Computed values

compound  space group  case  functional  remark  result  measured
AlIn₁₄Ga₉Se₂₄  No. 157  -  HSE12  -  theoretical largest spacing between adjacent energy levels near the Fermi level 1.528 eV; theoretical electronic gap between occupied and empty levels 1.528 eV  -
tetragonal BaO2  I4/mmm  -  PET-OMat-S (machine-learned potential)  -  mean atomic volume 17.3 Å³/atom  volume 16.52 Å³/atom (diffraction)
D019 MoCo₃  No. 194  Mo-site In (InMo), site fraction 1/6  PBEsol  -  substitution energy 1.47 eV  -
Ba3ScFe2O9  P-3m1  neutral Ba vacancy (site 1 of 2), 30-atom cell  r2SCAN+rVV10  doubtful: the cell isn't fully relaxed  DOS near E_F (about ±0.4 eV) 0.231 states/eV per atom; spin polarization ratio near the Fermi energy 6.23 %; M_tot per cell 13.35 Bohr magnetons; maximum spin magnetic moment on a single atom 2.676 Bohr magnetons  -
ScTiNi4AlGa  Imm2  -  HSE06  -  theoretical electronic band gap 0.00 eV  -
Y₈As₃PS₄  No. 166  neutral S vacancy (VS) (site 2 of 2), 32-site supercell  PBEsol  -  DOS near E_F (about ±0.4 eV) 0.335 states/eV per atom  -
YScN₂  No. 160  neutral Sc vacancy (VSc) (site 2 of 4), 48-site supercell  PBEsol  doubtful: it relaxed to a cell whose proportions differ from the given one's by over 8%  M_tot per cell 0.118 Bohr magnetons; maximum spin magnetic moment on a single atom 0.020 Bohr magnetons  -
SrAl2Te4  I422  -  r2SCAN  -  unit-cell edge length a 8.405 Å; cell length c 6.716 Å  -
Nb₂CoNi₃  No. 194  -  PBEsol  -  DOS near E_F (about ±0.4 eV) 1.397 states/eV per atom; spin polarization ratio near the Fermi energy -1.32 %; shear modulus (VRH average) 100.6 GPa; E_VRH 264.0 GPa; elastic constant C11 372.4 GPa; elastic constant C12 181.3 GPa  -
cubic potassium hexabromoosmate  -  neutral Br-on-Os antisite defect (BrOs), 36-site supercell  r2SCAN  doubtful: the cell's symmetry or starting geometry may have kept it from a lower structure  average outward displacement of the defect's nearest neighbors 0.299 Å; maximum atomic displacement in the host lattice 0.299 Å  -
RhCuSe₄  No. 10  -  PBEsol+DMFT  -  largest local d moment surviving at long times in the paramagnet 0.029 Bohr magnetons; largest instantaneous d-electron local moment 1.197 Bohr magnetons; effective mass enhancement 1.025  -
AlSiS3  P-31m  -  SevenNet-l3i5 (machine-learned potential)  -  shear modulus (VRH average) 38.82 GPa; E_VRH 96.16 GPa; elastic constant C11 151.1 GPa; elastic constant C12 51.83 GPa; elastic constant C13 24.67 GPa; elastic constant C33 81.70 GPa  -
Mg5Zn4Al4  I4/m  (101) surface, 11.3 Å film  SOGGA  doubtful: it includes the strain energy of another functional's geometry  surface formation energy 1.03 J/m2  -
Sc₃Ru₂Ir  No. 164  -  PBEsol  without LO-TO splitting  highest-frequency Γ mode without LO–TO splitting 272 cm^-1  -
Ca₃Pt₈In  No. 8  Ca-site Sc (ScCa) (next to 4 Ca and 12 Pt), site fraction 1/9  HSE06  -  DOS near E_F (about ±0.4 eV) 0.388 states/eV per atom  -
LuCuIn(101̄0) surface  No. 189  thickness t = 12.6 Å  PBEsol  -  surface formation energy 1.57 J/m2  -